Simulation summary

We ran GGA-PBEsol on KCu3S2 (C2/m) and found that its volume is 17 Å³ per atom. When KCu3S2 (C2/m) is measured, the volume is 18.23 Å³/atom (diffraction).
We ran r²SCAN on AgSe2Tl (P-31m) and found that its volume is 28 Å³ per atom. In the lab, it shows a volume of 28.01 Å³/atom (diffraction).
When mercuric fluoride (Fm-3m) is calculated with r²SCAN, the volume is 14 Å³ per atom. When it is measured, the volume is 14.17 Å³/atom (diffraction).
We ran LDA on A15 Nb3Al (Pm-3n) and found that its volume is 17 Å³ per atom.
When Ga3Nb5 (I4/mcm) is calculated with PET-OMat (a learned potential that was trained on PBE), at its own relaxed structure and not DFT's, the volume is 17 Å³ per atom. In the lab, Ga3Nb5 (I4/mcm) shows a volume of 16.78 Å³/atom (diffraction).
When zirconium tin carbide MAX phase is calculated with HSE06+D3, the volume is 17 Å³ per atom.
When fluorite urania is calculated with MACE-MPA-0 (a learned potential that was trained on PBE), at its own relaxed structure and not DFT's, the volume is 13 Å³ per atom. Experimentally, it has a volume of 13.63 Å³/atom (diffraction).
We ran vdW-DF-cx on half-Heusler HfPdSn and found that its volume is 21 Å³ per atom. Experimentally, it has a volume of 20.83 Å³/atom (diffraction).
We ran PBE0 on EuGa2Se4 (Fddd) and found that its volume is 27 Å³ per atom. In the lab, EuGa2Se4 (Fddd) shows a volume of 26.18 Å³/atom (diffraction).
We ran r2SCAN+rVV10 on BaHgSe2 (Pmc21) and found that its volume is 31 Å³ per atom. Measurements on it find a volume of 30.76 Å³/atom (153 K, diffraction).
When orthorhombic CuFe2S3 is calculated with B3LYP, the volume is 20 Å³ per atom. Measurements on it find a volume of 18.68 Å³/atom (diffraction).
When L21 AlHfPd2 is calculated with PBE+D3, the volume is 16 Å³ per atom.